r2SCAN+rVV10 gives orthorhombic YbBr2 (ytterbium(II) bromide) [Pbca, orthorhombic] (remark: without LO-TO splitting) a highest phonon wavenumber at q = 0 (without LO–TO splitting) of 167 cm-1.

r2SCAN+U predicts that Ca2CoTeO6 [P21/c] (remark: without LO-TO splitting) has a highest phonon wavenumber at q = 0 (without LO–TO splitting) of 707 cm-1. In the lab, it shows a highest zone-centre phonon of 725 cm⁻¹ (powder, 295 K, unpolarised Raman scattering).

DFT-r2SCAN predicts that K2Na3P3O10 [C2/c] (remark: without LO-TO splitting) has a highest phonon wavenumber at q = 0 (without LO–TO splitting) of 1197 cm-1.

r2SCAN+rVV10 gives PtS2 [R-3m] (remark: without LO-TO splitting) a highest phonon wavenumber at q = 0 (without LO–TO splitting) of 347 cm-1. In the lab, PtS2 (P-3m1) shows a highest zone-centre phonon of 343 cm⁻¹ (film, Raman).